Li3 Se2 Tl1 in Cmme, No. 67 | rSCAN | calculated band gap 0.33 eV
C1 Ge4 Si3 Sn2 in Imm2, No. 44, +2% equibiaxial strain in (001) | DFT-PBEsol | calculated band gap 0.00 eV
Ba3 Hf1 O9 Ti2 in P4mm, No. 99 | HSEsol | calculated band gap 3.04 eV
NaBeAs in P63/mmc | DFT-PBE | calculated band gap 1.30 eV
silver chloride (AgCl) in F-43m, No. 216, uniaxially strained by +3% along [110] | GW (G0W0@PBE) | calculated band gap 2.78 eV [observed: unstrained AgCl (Fm-3m): band gap = 3.2 eV (298 K)]
In1 Sb1 Te3, 2D slab | DFT-PBEsol | calculated band gap 0.26 eV
Ge1 O4 Si1 in F-43m, No. 216 | hybrid DFT (HSE06) | calculated band gap 5.93 eV
Cd2 Hf1 O4 in Pbam, No. 55 | hybrid DFT (HSE06) | calculated band gap 2.82 eV
PbHgSSe in P4/mmm | DFT (LDA) | calculated band gap 0.00 eV
Ge1 Mg4 N8 Si3 in P1, No. 1 | PBE0@PBE | calculated band gap 5.87 eV
2H-tin disulfide in P-3m1, No. 164, +3% equibiaxial strain in (0001) | PBEsol+D3 | calculated band gap 0.72 eV [observed: SnS2 (P-3m1): band gap = 2.28 eV (single crystal, p-type, halogen-free vapor transport, 5% excess sulfur)]
Al1 Ga3 N4 in Pm, No. 6, -2.25% equibiaxial strain in (001) | DFT-PBEsol | calculated band gap 2.53 eV [observed: Al0.25Ga0.75N (alloy, amorphous): optical gap = 4.1 eV (film, from transmission cutoff near 300 nm, UV-visible transmission)]
PbCdH4 in P4/mmm, at 8 GPa | DFT-PBE | calculated band gap 0.00 eV
Ge2 Hf1 O8 Ti1 in Pm, No. 6, uniaxial ε_[010] = +2.4%, ε<sub>⊥</sub> = 0 | GLLB-SC | calculated band gap 5.83 eV
cadmium chromium selenide spinel | SCAN | calculated band gap 0.86 eV [observed: band gap = 1.16 eV (20 K)]
Al1 Bi2 O6 Y1 in P4/mmm, No. 123 | DFT-PBEsol | calculated band gap 0.00 eV
CsCl-type cesium iodide in Pm-3m, No. 221 | B3LYP | calculated band gap 5.08 eV [observed: band gap = 6.1 eV (CsCl type)]
Ba3 O12 Pb2 Sr1 Zr2 in I4mm, No. 107 | hybrid DFT (HSE06) | calculated band gap 1.70 eV
In2 S1 Se1 in R3m, No. 160, -0.75% equibiaxial strain in (0001) | optB88-vdW | calculated band gap 0.39 eV
Cu2 Sb2 Sr1 in P4/nmm, No. 129, +0.5% equibiaxial strain in (001) | DFT-PBEsol | calculated band gap 0.00 eV [observed: unstrained Cu2 Sb2 Sr1 (P4/nmm): band gap = 0 eV (a metal, no gap)]
zirconium titanate (ZrTiO<sub>4</sub>) in Pmmm, No. 47, uniaxially strained by +2% along [001] | hybrid DFT (HSE06) | calculated band gap 3.32 eV [observed: unstrained ZrTiO4 (alloy, Pbcn): band gap = 3.65 eV (diffuse reflectance at room temperature)]
rubidium chloride (RbCl) in Pm-3m, No. 221 | DFT-PBEsol | calculated band gap 4.93 eV [observed: RbCl (Fm-3m): band gap = 8.3 eV]
Si2 Ta1 Ti1 in Cmmm, No. 65, keeping the HfTiSi<sub>2</sub> lattice | DFT (r2SCAN) | calculated band gap 0.00 eV
S1 Se1 Sn3 Te1 in I4mm, No. 107, (100) in-plane biaxial strain of +2%, no out-of-plane cell relaxation | DFT-PBEsol (remark: doubtful: the gap is so narrow that the bands may be crossed or inverted) | calculated band gap 0.13 eV